Computed values

CTiO4 (space group F-43m) | GW (G0W0@PBE) | calculated VBM–CBM gap: 6.1 eV
ordered RuGe0.5Si0.5 (space group P21), -0.75% axial strain in the [010] direction | HSE06@PBE (remark: doubtful: the k-points may have missed a band edge, or a crossing of bands) | calculated smallest valence-to-conduction band gap at the same k-point: 0.334 eV; vs observed: unstrained RuGe0.5Si0.5 (alloy, P213): band gap = 0.2 eV (electrical transport)
Mo3WS6Se2 (space group Cm), +4.5% (100) biaxial strain, out-of-plane dimension fixed | PBE (remark: doubtful: the gap is so narrow that the bands may be inverted) | electron band mass: 0.58 m_0
CuSr2O3 (space group Immm), biaxial ε∥ = -1.6%, (001) plane | PBE | DOS within ~0.2 eV of EF: 0.127 states/eV per atom | energy relative to the unstrained structure: 4.475 meV per atom | direction-averaged in-plane stress σip (positive for tension): -2.917 GPa
Cd2Zn2S3Se (space group P3m1) | r2SCAN+rVV10 | cell volume per atom: 23 Å³/atom
8H-ZnS (space group P63mc), -0.75% uniaxial strain along [0001] | HSE06@PBE | calculated VBM–CBM gap: 3.2 eV; vs observed: unstrained ZnS (8H, P63mc): band gap = 3.83 eV
Bi3SbS2Te4 (space group Cm), +3.38% shear strain between [100] and [010] | PET-OMat-S (machine-learned potential) (remark: doubtful: it relaxed to a cell whose proportions differ from the given one's by over 8%) | energy relative to the unstrained structure: -0.025 meV per atom | tangential stress: -0.019 GPa
Mo4NbTaP6 (space group Cm), biaxial ε∥ = -3%, (100) plane | r2SCAN (remark: doubtful: the average over energy may be far from the value at the Fermi level itself, and can even change the other way) | DOS within ~0.4 eV of EF: 0.415 states/eV per atom
In2Al2As3Bi (space group Pm) | r2SCAN | ρ_calc: 5.371 g/cm^3 | avg. NN distance rNN: 2.536 angstrom | lattice parameter a: 6.057 angstrom | lattice parameter b: 4.284 angstrom | unit-cell edge length c: 8.546 angstrom | conventional unit-cell parameter β: 90.28 degrees
SiO2 (space group P6222), -0.5% uniaxial strain along [0001] | CHGNet 0.3.0 (machine-learned potential) | lowest ω_opt(Γ) (< 0 if imaginary): -29.16 cm-1
MoNbCN (space group Pm) | PBEsol | DOS within ~0.2 eV of EF: 0.542 states/eV per atom
ordered In0.5Al0.5N (space group P3m1), -1.5% axial strain in the [0001] direction | HSE06@PBE | calculated VBM–CBM gap: 1.4 eV; vs observed: In0.5Al0.5N (alloy, wurtzite, P63mc): optical gap = 2.56 eV (film, sputtered on sapphire, degenerate n-type 10^20-10^21 cm-3, Burstein-Moss shifted)